r2SCAN gives Nb2CSi (space group No. 166) an enthalpy of formation of -0.46 eV/atom.
PBEsol predicts that luzonite-type In0.75Ga0.25As (space group No. 215) has an enthalpy of formation of -0.21 eV/atom.
PBE gives ordered ScIn0.5Ga0.5Se3 (space group No. 146) an enthalpy of formation of -1.00 eV/atom.
PBEsol predicts that Pb2MgH6 (space group No. 139) has an enthalpy of formation of 0.28 eV/atom.
PBEsol gives Ba2PbZrO6 (space group No. 123) an enthalpy of formation of -2.66 eV/atom.
LDA gives WTaNbMo3 (space group Cmm2) an enthalpy of formation of -0.08 eV/atom.
PBE gives LiInSeTe (space group No. 156) an enthalpy of formation of -0.63 eV/atom.
PBE predicts that NaYF4 (space group No. 166) has an enthalpy of formation of -3.66 eV/atom. When NaYF4 (alloy, P-6) is measured, the formation enthalpy is -2311 kJ/mol (298 K, oxide melt solution calorimetry).
PBE+D3(BJ) predicts that W3TiS4Se4 (space group P-6m2) has an enthalpy of formation of -0.82 eV/atom.
LDA predicts that BiIn3SeTe5 (space group No. 8) (remark: doubtful: it includes the strain energy of another functional's geometry) has an enthalpy of formation of -0.23 eV/atom.
PBE predicts that Ge2BiSbTe5 (space group No. 1) (P1 ordering, 56% unlike pairs) (remark: doubtful: it includes the strain energy of another functional's geometry) has an enthalpy of formation of -0.08 eV/atom.
LDA+SOC predicts that Pb3Si5Ge8 (space group No. 25) (remark: doubtful: it includes the strain energy of another functional's geometry) has an enthalpy of formation of 0.21 eV/atom.